Calculations on SrSO4 (P6422) with r2SCAN meta-GGA yield an effective mass of holes in the a–b plane of 7.8 mₑ and a mh* along c of 5.2 mₑ.

Calculations on BaAg2GeTe3S (P1) with r²SCAN+rVV10 yield a hole effective mass at 9° from the normal to the ac plane of 0.33 mₑ, a hole effective mass at 16 degrees from the crystallographic c direction of 0.60 mₑ and a hole effective mass at 12° from the a axis of 1.3 mₑ.

Calculations on CeAgBr6 (P-1) with r²SCAN+rVV10 yield an effective mass of holes in the [01−1] direction of 0.45 mₑ, a hole mass mh at 11 degrees from [111] of 3.2 mₑ and a hole mass mh at 17 degrees from [1−10] of 13 mₑ.

Calculations on C8H12BiCu2I5N4 (P-1) with r²SCAN+rVV10 yield a hole effective mass at 2° from the a axis of 13 mₑ.

Calculations on AgInHfS4 (Imma) with r2SCAN meta-GGA yield a hole eff. mass (a direction) of 0.41 mₑ, a mh* along c of 1.1 mₑ and a hole effective mass along the b axis of 2.0 mₑ.

With r2SCAN meta-GGA, we obtain for Ca3H5Br (Cmcm) a mh* along c of 0.49 mₑ, a hole eff. mass (a direction) of 0.56 mₑ and a hole effective mass along the b axis of 9.6 mₑ.

Calculations on CsCu2ICl2 (P21/m) with r²SCAN+rVV10 yield a hole effective mass at 3 degrees from the crystallographic c direction of 2.6 mₑ, a hole effective mass along the b axis of 3.7 mₑ and a hole effective mass at 3 degrees from the direction perpendicular to the bc plane of 27 mₑ.

Calculations on Li2V2O3(PO4)2 (P21212) with r2SCAN meta-GGA yield a hole effective mass along the b axis of 8.1 mₑ, a hole eff. mass (a direction) of 15 mₑ and a mh* along c of 32 mₑ.

With r²SCAN+rVV10, we obtain for FrHBr2 (C2/c) a hole effective mass along the b axis of 2.3 mₑ, a hole mass mh at 2 degrees from [101] of 4.2 mₑ and a hole mass mh at 6 degrees from [10−1] of 31 mₑ.

Calculations on La7MnCl12 (R-3) with r²SCAN+rVV10 yield an effective mass of holes in the a–b plane of 26 mₑ and a mh* along c of 6.6 mₑ.

With r²SCAN+rVV10, we obtain for K5OIBr2 (Immm) a hole eff. mass (a direction) of 0.67 mₑ.

Calculations on Cd2TcBr8 (C2/m) with r²SCAN+rVV10 yield a hole mass mh at 3 degrees from [101] of 1.1 mₑ, a hole effective mass along the b axis of 23 mₑ and a valence-band hole effective mass at an angle of 25° to the reciprocal axis c* of 25 mₑ.

Calculations on Ba4In2O7 (Cmcm) with r²SCAN+rVV10 yield a hole eff. mass (a direction) of 1.8 mₑ and a mh* along c of 2.1 mₑ.

With r2SCAN meta-GGA, we obtain for KCu3Te2 (C2/m) a hole effective mass along the b axis of 0.15 mₑ, a hole effective mass at 10° from the a axis of 3.0 mₑ and a valence-band hole effective mass at an angle of 10° to the reciprocal axis c* of 12 mₑ.

Calculations on Hg3BrF (Imm2) with r²SCAN+rVV10 yield a hole effective mass along the b axis of 0.13 mₑ, a mh* along c of 2.4 mₑ and a hole eff. mass (a direction) of 4.2 mₑ.

Calculations on Ac2CuOsO8 (P-1) with r2SCAN meta-GGA yield a valence-band hole effective mass at an angle of 15° to the reciprocal axis c* of 0.89 mₑ, a hole mass mh at 18 degrees from [1−10] of 2.8 mₑ and a hole mass mh at 12 degrees from [110] of 4.0 mₑ.

With r²SCAN+rVV10, we obtain for InTe (C2/m) a hole mass mh at 12 degrees from [10−1] of 0.12 mₑ, a hole effective mass along the b axis of 0.33 mₑ and a valence-band hole effective mass at an angle of 31° to the reciprocal axis c* of 1.4 mₑ. In the lab, InTe (I4/mcm) shows a hole mass of 0.2 m_e (in the basal plane, ARPES).

With r²SCAN+rVV10, we obtain for Ba3TeSe2 (P-3m1) an effective mass of holes in the a–b plane of 0.82 mₑ and a mh* along c of 1.6 mₑ.

With r²SCAN+rVV10, we obtain for MnScInTe3 (P21/m) a hole effective mass at 4° from the a axis of 0.22 mₑ, a hole effective mass along the b axis of 0.29 mₑ and a valence-band hole effective mass at an angle of 4° to the reciprocal axis c* of 5.2 mₑ.

Calculations on Sr2GeI6 (R-3m) with r²SCAN+rVV10 yield an effective mass of holes in the a–b plane of 1.0 mₑ.

Calculations on Rb4SiO4 (P-1) with r2SCAN meta-GGA yield a hole effective mass at 8° from the a axis of 4.0 mₑ and a valence-band hole effective mass at an angle of 12° to the reciprocal axis c* of 45 mₑ.

With r²SCAN+rVV10, we obtain for Cs3NaAg2As2 (Pm) a valence-band hole effective mass at an angle of 4° to the reciprocal axis c* of 2.8 mₑ, a hole effective mass along the b axis of 3.2 mₑ and a hole effective mass at 4° from the a axis of 7.4 mₑ.

With r2SCAN meta-GGA, we obtain for ZnAl2B28 (P1) a hole mass mh at 13 degrees from [1−10] of 0.70 mₑ, a valence-band hole effective mass at an angle of 13° to the reciprocal axis c* of 1.0 mₑ and a hole mass mh at 5 degrees from [110] of 2.7 mₑ.

Calculations on RbFeO2 (Pbca) with r²SCAN+U yield a mh* along c of 12 mₑ and a hole eff. mass (a direction) of 16 mₑ.